Calculated properties

A Sb dopant on a Te site (Sb(Te)) (site 5 of 5) in monoclinic W2Mo2Te5Se3 [#8] (doped with 20% antimony) was studied in PBE+D3(BJ), where its lattice parameter a equals 27.26 angstrom, its unit-cell parameter b equals 3.371 angstrom, its unit cell dimension c equals 5.912 angstrom, its average of the 3 shortest interatomic distances from the doping site equals 2.779 angstrom and its change in average atomic volume equals -1.864 %.

Co substituting for Ni in MnFeNi [P3m1] (11.1% Co) was studied in r2SCAN, where its lattice parameter a equals 2.632 angstrom, its unit cell dimension c equals 6.142 angstrom and its change in average atomic volume equals 19.63 %.

Within PBE, trigonal InGa4AlN6 [#156] is found to have a lattice parameter a of 3.257 angstrom and a unit cell dimension c of 16.00 angstrom.

A Pb dopant on a Zr site (Pb(Zr)) in tetragonal HfZrN2 [#123] (+1% equibiaxial strain parallel to (001), Pb doping level 12.5%) was studied in PBEsol, where its lattice parameter a equals 3.232 angstrom, its unit cell dimension c equals 4.566 angstrom, its average of the 6 shortest interatomic distances from the doping site equals 2.391 angstrom and its change in average atomic volume equals 1.106 %.

Within PBEsol, hexagonal Mg2PtSi [#194] is found to have a lattice parameter a of 4.272 angstrom, a unit cell dimension c of 8.474 angstrom, a volumetric mass density of 6.739 g/cm³, an average nearest-neighbour interatomic distance of 2.640 angstrom and a shortest interatomic distance of 2.466 angstrom. Measurements on it find a = 4.254, c = 8.542 Å (diffraction).

A Ga dopant on a Sn site (Ga(Sn)) (next to 6 S) in trigonal Sn3S4Se2 [#164] (1/12 substitution) was studied in PBE+D3(BJ), where its lattice parameter a equals 3.726 angstrom, its unit cell dimension c equals 17.15 angstrom, its average of the 6 shortest interatomic distances from the doping site equals 2.518 angstrom and its change in average atomic volume equals -3.273 %.

Within PBEsol, a Ge dopant on a Tl site (Ge(Tl)) (site 5 of 5) in trigonal Li6CdTl5 [#156] (1/15 substitution) is found to have a lattice parameter a of 4.763 angstrom, a unit cell dimension c of 12.14 angstrom, an average of the 14 shortest interatomic distances from the doping site of 3.062 angstrom and a change in average atomic volume of -1.446 %.

Within rVV10, substitutional B (B(C)) in orthorhombic carbon [#69] (1/48 substitution) is found to have a lattice parameter a of 2.479 angstrom, a unit-cell parameter b of 4.291 angstrom, an average of the 3 shortest interatomic distances from the doping site of 1.489 angstrom and a change in average atomic volume of 1.071 %.